Simulation summary

With r2SCAN, we obtain for monoclinic Co$_4$Ni$_3$Pt (space group C2/m) (-0.75% biaxial strain in the (100) plane) an electronic DOS in a window of about ±0.2 eV centered on the Fermi energy of 1.040 states/eV per atom, a spin polarization near E$_F$ of -70.91 % and a maximum spin magnetic moment on a single atom of 1.954 μ_B. Calculations on cubic LaFeO3 (space group Pm-3m) with r2SCAN yield an electronic DOS in a window of about ±0.2 eV centered on the Fermi energy of 0.297 states/eV per atom, a spin polarization near E$_F$ of -34.13 %, a maximum spin magnetic moment on a single atom of 3.614 μ_B and a total-energy difference E − E_P4/mbm of 25.70 meV/atom. Experiment gives LaFeO3 (orthorhombic perovskite, Pnma) an ordered moment of 3.9 μB (for Fe). Calculations on NiAs-type scandium monotelluride with PBEsol yield an electronic DOS in a window of about ±0.2 eV centered on the Fermi energy of 0.790 states/eV per atom. With HSE06, we obtain for ZrTa2C (space group Cmmm) an electronic DOS in a window of about ±0.2 eV centered on the Fermi energy of 0.445 states/eV per atom and an average band velocity magnitude at E$_F$ of 4.747 10⁵ m/s.